Computed values

* rock-salt YAs (Fm-3m): r²SCAN density of states within about 0.4 eV of the Fermi level 0.075 states/eV per atom
* ZrTiNO (R3m), neutral Ti-on-Zr antisite, 28-atom cell: GGA-PBEsol density of states within about 0.4 eV of the Fermi level 0.414 states/eV per atom
* SrCd$_{2}$P$_{2}$ (C2/m): PET-MAD-S 1.6 (machine-learned potential) highest zone-centre vibration of the computed cell 279.4 cm⁻¹
* In2Ag5AuO4 (Pm): GGA-PBE formation energy -0.18 eV per atom
* SiO2 (P1), P substituting for O (site 1 of 8), 1 in 16: GGA-PBE lattice constant a 4.967 Å, lattice constant b 7.158 Å, lattice constant c 7.375 Å, mean distance from the doped site to its 2 nearest neighbours 2.241 Å, change in volume per atom 1.159 %
* α-MnTe (P6$_{3}$/mmc), (10$\bar{1}$0) slab, 3.7 Å thick film: GGA-PBE (remark: not the ground state) mean distance to the nearest neighbour 2.829 Å, distance between the film's outermost nuclei 2.312 Å, shortest distance between two atoms 2.829 Å
* KNaMn$_{2}$Fe$_{2}$As$_{4}$ (Cmm2): GGA-PBEsol density 5.294 g/cm³, mean distance to the nearest neighbour 2.527 Å, lattice constant a 5.165 Å, lattice constant b 13.70 Å, lattice constant c 5.171 Å, mean distance from K to its 20 nearest neighbours 3.575 Å
* NaBi, (110) film, about 12 Å thick ({100} on the underlying cubic axes), with Cd for the outermost Na: r²SCAN (remark: doubtful) density of states within about 0.2 eV of the Fermi level 0.300 states/eV per atom
* InGaNAs (R3m), (11$\bar{2}$0) slab, 5.4 Å thick film: DFT-LDA mean distance to the nearest neighbour 2.129 Å, distance between the film's outermost nuclei 4.695 Å, shortest distance between two atoms 1.879 Å
* MgCd$_{2}$SeTe$_{2}$ (P3m1), (11$\bar{2}$0) slab, 8.9 Å thick film: HSE06@PBE calculated smallest direct gap 2.433 eV
* rock-salt PbSe (Fm$\bar{3}$m): GW (G₀W₀@PBE) calculated band gap 0.73 eV [observed: band gap 0.27 eV (halite)]
* MoN (I4/mmm): GGA-PBEsol volume 11.4 Å³ per atom [observed: MoN (P63mc): volume 10.01 Å³/atom (diffraction)]
* InGa5N6 (R3), neutral N vacancy (site 3 of 4), 24-atom cell, from the pure elements: SCAN (remark: doubtful: it includes the strain energy of another functional's geometry) formation energy 3.30 eV
* 4H-Ge, (0001) slab, hydrogen-terminated film, 13.3 Å thick: DFT-LDA surface energy relative to the bulk and H2 molecules 0.148 J/m²
* LiAuCu (Imma): PW91 density of states within about 0.4 eV of the Fermi level 0.301 states/eV per atom
* ordered Mg$_{0.25}$Cd$_{0.75}$Te (R3m), (11$\bar{2}$0) slab, 6.9 Å thick film: GGA-PBEsol ionization potential 5.36 eV
* W$_{2}$MoSi$_{6}$ (C2/m), Si-site As (next to 2 Mo, 5 Si and 3 W), site fraction 1/30: GGA-PBEsol density of states within about 0.4 eV of the Fermi level 0.144 states/eV per atom
* Ge$_{7}$Si$_{5}$ (P3m1): MACE-MPA-0 (machine-learned potential) elastic constant C44 42.75 GPa, Poisson's ratio (Hill average) 0.245, Vickers hardness (empirical estimate) 7.279 GPa
* SrLa (P$\bar{6}$m2), (11$\bar{2}$0) slab, 15.4 Å thick film: GGA-PBEsol mean distance to the nearest neighbour 3.528 Å, distance between the film's outermost nuclei 14.45 Å, shortest distance between two atoms 3.167 Å
* Co$_{2}$Ni$_{2}$HfZrSi$_{4}$ (C222): MACE-MPA-0 (machine-learned potential) bulk modulus 174 GPa
* cubic SrTiO$_{3}$, O-site N, N doping level: 4.17%: revPBE net spin moment of the cell 1 μB, largest spin moment on one atom 0.616 μB
* LiBiBa$_{6}$N$_{2}$ (P$\bar{6}$m2): GGA-PBEsol (remark: doubtful) density of states within about 0.4 eV of the Fermi level 0.607 states/eV per atom
* TaNb$_{3}$V$_{2}$C$_{6}$ (C2/m): GGA-PBEsol density of states within about 0.4 eV of the Fermi level 0.424 states/eV per atom
* CrSiTe$_{3}$ (R$\bar{3}$), free-standing 2D crystal, number of layers: 2: GGA-PBE ionization potential 5.06 eV
* rhombohedral CrBr$_{3}$: DFT-LDA largest spin moment on one atom 2.774 μB [observed: ordered moment 2.83 μB (rhombohedral BiI3 type, for Cr, polarized neutron diffraction)]
* TaNbW$_{2}$Mo$_{2}$ (Amm2): GGA-PBEsol lattice constant a 3.172 Å, lattice constant b 4.517 Å, lattice constant c 13.45 Å, density 14.37 g/cm³, mean distance to the nearest neighbour 2.712 Å, shortest distance between two atoms 2.689 Å
* AlIn$_{2}$N$_{3}$ (Cmc2$_{1}$): GGA-PBE volume 13.9 Å³ per atom
* HfZrTiN3 (Imm2): PET-OMat-S (machine-learned potential) shear modulus (Hill average) 133.6 GPa, Young's modulus (Hill average) 339.9 GPa
* Pt5S2Se8 (C2/m), sheet, 1 layer: optB88-vdW formation energy -0.29 eV per atom
* TiMoN (Imma): DFT-LDA density of states within about 0.2 eV of the Fermi level 0.610 states/eV per atom
* Nb$_{2}$Mo$_{2}$S$_{5}$Se$_{3}$ (P3m1): GFN1-xTB (tight binding) density of states within about 0.4 eV of the Fermi level 0.517 states/eV per atom
* Heusler LiPd2Ge (Fm-3m), Al substituting for Ge, 25% Al: DFT-LDA density of states within about 0.4 eV of the Fermi level 0.430 states/eV per atom